Simulation summary

Compound & Symmetry & measured & Method & Volume [A^3/atom] \\
\hline
Ti5Sn2S12 & P2/m, monoclinic & - & GGA-PBEsol & 20.5 \\
BaAg2ZrS4 & I222, orthorhombic & - & HSE & 25.6 \\
YMnOs & Imma & - & r²SCAN & 18.1 \\
Y-211 (Y-211) & - & volume 13.64 Å³/atom (293 K, diffraction) & r²SCAN & 13.7 \\